First-principles data

polar orthorhombic (Pca21) Hf0.25Zr0.75O2 with Ge on 3.12% of the cation sites (stress-free, one quasi-random Zr24Hf7GeO64 cell) was studied in r2SCAN+rVV10 (remark: not checked against measurements), where its lattice constant a equals 5.272 Å, its lattice constant b equals 5.041 Å and its lattice constant c equals 5.068 Å.
Within HSE, Pca21-phase ZrO2 doped with 12.5% Gd and 6.25% Si (cation-site basis) and containing 3.12% compensating O vacancies (O-site basis) (fully relaxed Zr26Gd4Si2O62 supercell, one special quasi-random structure) (remark: not checked against measurements; the polar phase is strongly distorted) is found to have a lattice constant a of 5.267 Å, a lattice constant b of 5.104 Å and a lattice constant c of 5.131 Å.
indium-doped wurtzite Al0.67Sc0.33N (8.33% of cation sites) (fully relaxed Al28Sc16In4N48 supercell, one special quasi-random structure) was studied in r²SCAN (remark: not checked against measurements), where its lattice constant a equals 3.296 Å and its lattice constant c equals 5.089 Å.
Within r²SCAN, Sr3Sn5 in Cmcm (axes b < a < c) is found to have a lattice constant a of 10.731 Å, a lattice constant b of 8.675 Å and a lattice constant c of 10.922 Å. In experiments on Sr3Sn5 (Cmcm), a = 10.61, b = 8.557, c = 10.892 Å (on the paper's own axes).
lutetium-doped wurtzite AlN (8.33% of cation sites) ((0001) growth plane, -2% biaxial strain, disorder represented by a single quasi-random Al44Lu4N48 supercell) was studied in DFT-LDA (remark: not checked against measurements), where its lattice constant a equals 3.077 Å and its lattice constant c equals 5.048 Å.
Within DFT-LDA, Zn-V co-doped h-BN-like AlN (16.7% Zn, 8.33% V of cation sites), constrained to be planar (fully relaxed Al36Zn8V4N48 supercell, one special quasi-random structure) (remark: not checked against measurements) is found to have a lattice constant a of 3.293 Å and a lattice constant c of 4.186 Å.
Within r2SCAN+rVV10, Pca2₁ HfO2 ((011)-oriented film, -3% biaxial strain) (remark: not checked against measurements) is found to have a lattice constant a of 5.074 Å, a lattice constant b of 5.030 Å and a lattice constant c of 5.031 Å.
zinc blende Al0.67Sc0.33N with Be on 8.33% of the cation sites and O on 8.33% of the anion sites (stress-free, one quasi-random Al28Sc16Be4N44O4 cell) was studied in GGA-PBEsol (remark: not checked against measurements), where its lattice constant a equals 4.508 Å.
LaB6 in Pm-3m was studied in r²SCAN, where its lattice constant a equals 4.153 Å. When LaB6 (Pm-3m) is measured, a = 4.153 Å (cubic, CsCl type).
β-MgPd3 was studied in r²SCAN, where its lattice constant a equals 3.9314 Å.
wurtzite Zn0.67Mg0.33O with Sn on 4.17% of the cation sites and compensating vacancies on 4.17% of the cation sites (stress-free, one quasi-random Zn28Mg16Sn2O48 cell) was studied in r²SCAN (remark: not checked against measurements), where its lattice constant a equals 3.291 Å and its lattice constant c equals 5.041 Å.
TiO2 (rutile) ((111) film at +3% biaxial strain, space group Cc, the ideal rutile cell's axes a ≤ b) was studied in DFT-LDA (remark: not checked against measurements), where its lattice constant a equals 4.648 Å, its lattice constant b equals 4.648 Å, its lattice constant c equals 2.917 Å, its volume per formula unit equals 31.47 Å³ and its largest deviation of a cell angle from 90° equals 1.9 degrees.
Within GGA-PBEsol, planar-constrained hexagonal h-GaN with 25% of the cations replaced by Sc (in-plane lattice fixed to that of wurtzite (0001) at +1% biaxial strain, one Ga36Sc12N48 special quasirandom structure) (remark: not checked against measurements) is found to have a lattice constant a of 3.301 Å and a lattice constant c of 4.800 Å.
Within r²SCAN, Y2Ir3Ge5 in Ibam (lattice parameters ordered b > a > c) is found to have a lattice constant a of 10.204 Å, a lattice constant b of 11.705 Å and a lattice constant c of 6.009 Å.
zinc blende Ga0.75Sc0.25N with B on 2.08% of the cation sites (stress-free, one quasi-random Ga35Sc12BN48 cell) was studied in r²SCAN (remark: not checked against measurements), where its lattice constant a equals 4.574 Å.
rock salt AlN with Mg on 8.33% of the cation sites and Hf on 8.33% of the cation sites (stress-free, one quasi-random Al40Mg4Hf4N48 cell) was studied in GGA-PBEsol (remark: not checked against measurements), where its lattice constant a equals 4.126 Å.